Formula	Space group	Case	measured	Method	Result
triclinic SiB2C4SOClF27	P1, triclinic	gap: G0W0	-	the Bethe-Salpeter equation (on r2SCAN's bands)	BSE binding energy of the lowest singlet exciton 4.084 eV; first bright exciton energy above S1 0.000 meV; splitting between the lowest singlet and the first non-dark singlet 0.000 meV; total oscillator strength of the lowest bright exciton 0.12 per nm³; polarization-maximized oscillator strength of the lowest bright excitonic transition 0.4 per nm³; singlet–triplet exchange splitting of the lowest exciton 1570.0 meV
InSn2As2	R-3m	-	-	DFT-r2SCAN	current spin polarization (I_maj − I_min)/(I_maj + I_min) 0.00 %; smallest principal value of the plasma frequency tensor 4.09 eV; ωp (maximum over directions) 5.54 eV; ρλ figure of merit 18.7 10⁻¹⁶ Ω m²; ρλ figure of merit along the optimum axis 16.2 10⁻¹⁶ Ω m²; (ρλ)_max (worst axis) 27.4 10⁻¹⁶ Ω m²
CaPt6O8	Pm-3	gap: HSE06, wavelength: 248, period: 100, width: 30, height: 150	-	r2SCAN, with independent particles	real part of the film's complex refractive index at 248 nm 1.94; extinction coefficient κ of the film at a wavelength of 248 nm 1.46
AgIn5S8	F-43m	-	AgIn5S8 (alloy, Fd-3m): band gap = 1.79 eV (300 K, optical absorption edge)	DFT-HSE06	calculated energy gap 1.0 eV
tetragonal BiSbO3	P41, tetragonal	-	-	DFT-r2SCAN	ρ 7.83 g/cm3; cohesive energy 4.01 eV atom⁻¹
rhombohedral PbSnTe2	R3m, rhombohedral	-	-	DFT-r2SCAN	calculated energy gap 0.7 eV
Bi5O5ICl4	P4/ncc	-	-	DFT-HSE06	calculated energy gap 3.4 eV
hexagonal C8F	P-6m2, hexagonal	-	-	DFT-r2SCAN	E_form -0.1 eV atom⁻¹
cubic Sr7LaO8	Fm-3m, cubic	spin-orbit: if heavy	-	DFT-r2SCAN	line resistivity at 8 nm linewidth and 300 K (square cross-section, r2SCAN with any spin-orbit coupling correction) 76.4 uOhm cm
tetragonal Sr3MoO5	P4/mmm, tetragonal	-	-	r2SCAN+rVV10	site magnetic moment (max.) 0.80 Bohr magnetons; magnetization 0.00 T; absolute spin polarisation at the Fermi level 0.00 %; FM stabilisation energy against the most favourable competing order -92.8 meV per magnetic atom
orthorhombic TaW2Si6	C222, orthorhombic	-	-	r2SCAN, with independent particles	extinction coefficient κ of the film at a wavelength of 365 nm 2.34; real part of the film's complex refractive index at 365 nm 3.97
InI3	P-3	-	-	DFT-HSE06	calculated minimum vertical gap between the valence and conduction bands 1.93 eV
cubic BaAuTiTaO6	F-43m, cubic	-	-	DFT-HSE06	magnetic moment 0.0 μB per atom
rhombohedral Pb4GeTe5	R3m, rhombohedral	-	-	DFT-HSE06	calculated minimum vertical gap between the valence and conduction bands 1.21 eV
Ti3Si2N6	P-3m1	-	-	DFT-r2SCAN	V/N 10 Å^3/atom
hexagonal CaLaAs2	P63/mmc, hexagonal	wavelength: 850, thickness: 1500, diameter: 20, bias: 2, gap: HSE06, bands: hse06	-	a photodiode's simulation (drift-diffusion, with HSE06's gap and carriers and r2SCAN's spectrum)	photodiode f_3dB 1.92 GHz; QE (λ = 850 nm) 41 %; η × f_3dB 0.79 GHz; saturation current density J_sat 440.4 A/cm²